DFT results

* Al5As3Sb2 (Imm2, No. 44), +2% (001) biaxial strain: PET-MAD-S 1.6 (machine-learned potential) volume 25.9 Å^3/atom
* Rh5Ge3 (Cmmm, No. 65): HSE06 volume 13.8 Å^3/atom
* InGa2Al2P5 (Imm2): GFN1-xTB (tight binding) volume 22.6 Å^3/atom
* Ag3CuNi (Cm, No. 8), at 16 GPa: r²SCAN+rVV10 volume 13.2 Å^3/atom
* CuWTi (P4/nmm, No. 129): vdW-DF2 volume 15.7 Å^3/atom
* ScSeCl (F-43m, No. 216): vdW-DF-C09 volume 22.0 Å^3/atom
* TiNi5 (Cmmm), -2% uniaxial strain along [001]: MEAM (force field) volume 11.6 Å^3/atom
* NaCl-type strontium oxide, under uniaxial strain of +1.5% in the [001] direction: rigid-ion Morse (force field) volume 17.2 Å^3/atom; vs experimental value: unstrained SrO (Fm-3m): volume = 14.99 Å³/atom (diffraction)